SrCo2P2 (I4/mmm): calculated and measured properties

Lattice constant c
- calculated, PBEsol: 11.44 Å
- lab: 11.625 Å (synchrotron powder X-ray diffraction at 10 K)
- lab: 11.61 Å (ThCr2Si2 type)

Lattice constant a
- calculated, PBEsol: 3.728 Å
- lab: 3.794 Å (ThCr2Si2 type)
- lab: 3.776 Å (synchrotron powder X-ray diffraction at 10 K)

Volume
- calculated, PBEsol: 15.88 Å³/atom
- calculated, PET-OMat-S (machine-learned potential): 16.58 Å³/atom
- calculated, LDA: 15.36 Å³/atom
- calculated, vdW-DF-C09: 15.92 Å³/atom
- calculated, CHGNet 0.3.0 (machine-learned potential): 16.52 Å³/atom
- lab: 16.71 Å³/atom (diffraction)